Simulation summary

* BaRh$_{2}$Ge$_{2}$ [I4/mmm]: r2SCAN density of states within about 0.4 eV of the Fermi level 0.302 states/eV per atom
* Cd$_{7}$ZnS$_{5}$Se$_{3}$ [P3m1], iodine incorporated on the selenium sublattice ($\mathrm{I_{Se}}$) (site 1 of 3), substitution level 1/9: PBEsol substitution energy 0.96 eV
* Mg$_{7}$Sn(100) [I4/mmm], film 11.2 angstroms in thickness: r2SCAN mean distance to the nearest neighbour 3.120 Å, distance between the film's outermost nuclei 9.123 Å, shortest distance between two atoms 3.048 Å
* LaFe$_{2}$Si(11-20) [R-3m], film 6.1 angstroms in thickness: r²SCAN+rVV10 magnetic moment 1.16 μB/atom
* TiNiSb [F-43m], (110) surface, 8.3 Å film: HSE06 work function 4.46 eV
* Ni$_{4}$Al(001) [I4/m], film 3.5 angstroms in thickness: r²SCAN+rVV10 surface energy 2.70 J/m2
* δ-tungsten mononitride, lanthanum incorporated on the tungsten sublattice ($\mathrm{La_{W}}$), substitution level 1/18: HSE06 substitution energy -1.93 eV
* TiTaCo$_{2}$ [P4/mmm]: MS0 (remark: doubtful: it includes the strain energy of another functional's geometry) formation energy -0.30 eV/atom
* lanthanum scandate (LaScO$_{3}$) [R-3c]: HSE06 formation energy -3.71 eV/atom
* Cs2Cu3SnF12 [R-3m]: r2SCAN (remark: not the ground state) largest spin moment on one atom 0.796 μB [lab value: Cs2Cu3SnF12 (monoclinic low-temperature phase, P21/c): ordered moment 0.52 μB (for Cu, 10 K, neutron powder diffraction)]
* Ti$_{2}$Co$_{2}$NiSi$_{4}$(11-20) [P-3m1], film 3.8 angstroms in thickness: LDA (remark: doubtful: it includes the strain energy of another functional's geometry) surface energy 2.18 J/m2
* FeCo2 [C2/m], (001) surface, 4.0 Å film: HISS magnetic moment 2.32 μB/atom
* RuPd$_{5}$Pt$_{3}$ [Imm2]: PET-OMat-S (machine-learned potential) transverse speed of sound in a polycrystal 2.038 km/s, elastic Debye temperature 275.6 K
* TiV$_{3}$Pd$_{8}$ [C2/m]: SevenNet-0 (machine-learned potential) bulk modulus 168 GPa
* KRuO$_{3}$(10-11) [R-3m], film 17.9 angstroms in thickness: HSE06 (remark: doubtful) calculated band gap 0.26 eV
* Sc$_{3}$RuAg$_{2}$ [P4/mmm], neutral ruthenium monovacancy ($\mathrm{V_{Ru}}$), 24-atom supercell, elemental reference states: HSE06 (remark: doubtful: it includes the strain energy of another functional's geometry) formation energy 2.59 eV
* natisite-type Na$_{2}$TiGeO$_{5}$, neutral germanium monovacancy ($\mathrm{V_{Ge}}$), 36-atom simulation cell: B1WC calculated widest gap near the Fermi level 2.419 eV, calculated gap between filled and empty levels 2.419 eV, net spin moment of the cell 4 μB, largest spin moment on one atom 0.809 μB
* InAl$_{3}$P$_{2}$Sb$_{2}$(11-20) [P3m1], film 6.3 angstroms in thickness: HSE06 mean distance to the nearest neighbour 2.478 Å, distance between the film's outermost nuclei 4.882 Å, shortest distance between two atoms 2.308 Å
* AlBAs$_{2}$(100) [P-4m2], film 16.4 angstroms in thickness: PBEsol work function 4.68 eV
* TaNiGe(001) [Pnma], film 7.1 angstroms in thickness: PBEsol work function 4.36 eV
* CsAuSe$_{3}$(010) [C2/c], film 13.1 angstroms in thickness: LDA calculated band gap 1.38 eV
* Hf$_{2}$Ta$_{2}$V$_{3}$C$_{7}$ [R-3m], zirconium incorporated on the tantalum sublattice ($\mathrm{Zr_{Ta}}$), Zr doping level: 16.7%: r2SCAN density of states within about 0.4 eV of the Fermi level 0.391 states/eV per atom
* Nb7Rh [R-3m], neutral Nb vacancy (site 3 of 3), 32-atom cell, Rh-rich: PET-MAD-S 1.6 (machine-learned potential) formation energy 2.87 eV
* Mg$_{3}$La$_{4}$ [Cmmm], tin incorporated on the magnesium sublattice ($\mathrm{Sn_{Mg}}$), substitution level 1/12: LDA (remark: doubtful: it includes the strain energy of another functional's geometry) substitution energy -1.60 eV